LDA gives germanium(II) chloride (GeCl2) (Pnma) a computed band gap of 1.43 eV. evGW@r2SCAN gives Ga2AlN3 (I-4m2) (at 10 GPa) a computed band gap of 4.82 eV. Experimentally, Ga2AlN3 (alloy, P63mc) has a band gap of 4.09 eV (film, photoluminescence peak). PBEsol gives Zn3BeS4 (P-43m) a computed band gap of 2.77 eV. HSE06 predicts that Al3AuSc2 (Pmm2) has a computed band gap of 0.00 eV.